- BaHBrCl in Pm, under 2 GPa: HISS+SOC atomic volume 25.3 Å3/atom
- MoN (molybdenum mononitride) in P-62m: DFT (PBEsol) atomic volume 10.6 Å3/atom; vs measured: MoN (P63mc): volume 10.01 Å³/atom (diffraction)
- 1T-niobium(IV) telluride in P-3m1, -1.5% uniaxial strain parallel to [1-100]: HSE06+D3(BJ) atomic volume 23.8 Å3/atom; vs measured: unstrained NbTe2 (C2/m): volume 26.20 Å³/atom (diffraction)
- Pb7Sn3 in C2/m, +2% biaxial strain in the (001) plane: r2SCAN meta-GGA atomic volume 30.7 Å3/atom